DFT results

According to PBE, In₂ClBr [P4/mmm] has a mean atomic volume of 30.3 Å^3/atom.

At the PBEsol level, Sn₇Si₅ [P3m1] (-1.2% uniaxial strain parallel to [112̄0]) shows a mean atomic volume of 27.8 Å^3/atom.

At the r2SCAN+D3(BJ) level, SnMgO2 [P4mm] (at 4 GPa) shows a mean atomic volume of 15.2 Å^3/atom.

At the LAK level, Ag₃Al [Fm3̄m] shows a mean atomic volume of 18.2 Å^3/atom.

At the PET-MAD-S 1.6 (machine-learned potential) level, Pb6SnS7 [R-3m] (at 4.5 GPa) shows a mean atomic volume of 24.7 Å^3/atom.

According to LDA, 4H-SiC [P63mc] (started as P63mc (form 1)) has a mean atomic volume of 10.2 Å^3/atom. In experiments on SiC (R3m), the volume is 10.33 Å³/atom (diffraction).

According to PBE, TaNb₃N₄ [P6̄m2] (+1.5% biaxial strain parallel to (0001)) has a mean atomic volume of 11.2 Å^3/atom.

According to PET-OMat-S (machine-learned potential), GeSiO₄ [I4₁md] has a mean atomic volume of 8.9 Å^3/atom.

At the MACE-MPA-0 (machine-learned potential) level, TiMnFe₄ [P6̄m2] shows a mean atomic volume of 12.2 Å^3/atom.

At the r2SCAN level, Cu3Au-type La₃In (-1% biaxial strain parallel to (110)) shows a mean atomic volume of 32.3 Å^3/atom. In the lab, unstrained La3In (Pm-3m) shows a volume of 32.88 Å³/atom (diffraction).

At the LDA level, InV2CoH6 [Amm2] shows a mean atomic volume of 7.3 Å^3/atom.

According to PBE, Y₂HfGeO₇ [Cm] (+0.8% uniaxial strain parallel to [010]) has a mean atomic volume of 15.5 Å^3/atom.

At the PBEsol level, Ti₄TaW₃C₄ [Cm] (+2% biaxial strain parallel to (001)) shows a mean atomic volume of 12.8 Å^3/atom.

According to SCAN, Hf₃N₄ [Fd3̄m] has a mean atomic volume of 12.9 Å^3/atom. In the lab, Hf3N4 (I-43d) shows a volume of 10.75 Å³/atom (diffraction).

According to PET-MAD-S 1.6 (machine-learned potential), GaAlN₂ [R3m] has a mean atomic volume of 10.9 Å^3/atom.

At the PBE+D3(BJ) level, NaSn₂ [Fmmm] shows a mean atomic volume of 26.6 Å^3/atom. Experiment gives NaSn2 (C2/m) a volume of 28.91 Å³/atom (150 K, diffraction).

At the r2SCAN+rVV10 level, TiPBr [P6̄m2] (-1.5% biaxial strain parallel to (0001)) shows a mean atomic volume of 22.5 Å^3/atom.

At the rigid-ion Morse (force field) level, cuprite (Cu₂O) (+1.5% biaxial strain parallel to (001)) shows a mean atomic volume of 12.9 Å^3/atom. In experiments on unstrained Cu2O (Pn-3m), the volume is 12.96 Å³/atom (diffraction).

According to PBE, Sn₂NS [P4/mmm] has a mean atomic volume of 19.7 Å^3/atom.

At the SCAN level, Mg2YCP [P4mm] shows a mean atomic volume of 18.2 Å^3/atom.

At the PBEsol level, Cu₂AuAl [Fm3̄m] (5 GPa) shows a mean atomic volume of 13.2 Å^3/atom.

According to rSCAN, Ag [Fm3̄m] (6 GPa) has a mean atomic volume of 16.4 Å^3/atom. When Ag (Fm-3m) at ambient pressure is measured, the volume is 16.87 Å³/atom (diffraction).

According to PBEsol, La₂FeO₄ [Fmmm] (remark: not the ground state) has a mean atomic volume of 13.4 Å^3/atom.

At the PET-OMAD-S (machine-learned potential) level, HfSnO₄ [Cmmm] (+1.2% uniaxial strain parallel to [100]) shows a mean atomic volume of 12.4 Å^3/atom.

According to PET-OMAD-S+D3(BJ) (machine-learned potential), SnSiS4 [P2/m] has a mean atomic volume of 19.0 Å^3/atom.

According to PBE, ZnCdSSe [Pm] (+1% uniaxial strain parallel to [010]) has a mean atomic volume of 24.8 Å^3/atom.

According to r2SCAN+rVV10, Ge₇Sn [P3m1] (+3% biaxial strain parallel to (0001)) has a mean atomic volume of 25.3 Å^3/atom.

According to PBE, HfNbO₄ [P4̄m2] has a mean atomic volume of 11.0 Å^3/atom.

At the PBEsol level, GeScInSe₄ [I4̄m2] (-1% uniaxial strain parallel to [001]) shows a mean atomic volume of 23.3 Å^3/atom.

At the PBEsol level, InGaAl₂O₆ [Cm] shows a mean atomic volume of 10.9 Å^3/atom.

According to PBEsol, Ge₅Si [Imm2] (-0.75% biaxial strain parallel to (001)) has a mean atomic volume of 22.1 Å^3/atom.

According to PBEsol, Au3In2 [C2/m] has a mean atomic volume of 19.4 Å^3/atom.